[HSE] CdC₄N₂H₄Cl₂ (space group C2/m), (100)-oriented surface, 5.8 Å thick film: calculated VBM–CBM gap = 3.62 eV
[GGA-PBEsol] TbC3O6H3 (space group R3m): cell parameter a = 10.39 Å, c-axis lattice parameter = 3.945 Å; vs experimental value: a = 10.436, c = 3.969 Å (powder X-ray diffraction)
[r²SCAN+D3(BJ)] InAl₃Br₁₂ (space group C2) (remark: doubtful): electron effective mass m* = 1.06 m_0
[r²SCAN] Au6Ag5Ge (space group C2/m), (010) surface, 13.0 Å film: γ_surf = 1.01 J/m2
[PET-OMat-S (machine-learned potential)] Rh₂SrBa₃H₁₀ (space group Pmm2): formation energy = -0.54 eV atom⁻¹
[r²SCAN+SOC] SrZn2Sn2 (space group P21/m): atomic volume = 24.2 Å³ per atom
[GGA-PBEsol] Al₄CuNi₂ (space group R3̄m), (112̄0)-oriented surface, 4.1 Å thick film: density of states within about 0.2 eV of the Fermi energy = 0.558 states/eV per atom
[r²SCAN] Sr3SiO5 (space group P4/ncc), Mg substituting for Sr (6-fold site), 1 in 12: calculated largest spacing between adjacent energy levels near the Fermi level = 4.221 eV, calculated energy of the lowest unoccupied state relative to the highest occupied state = 4.221 eV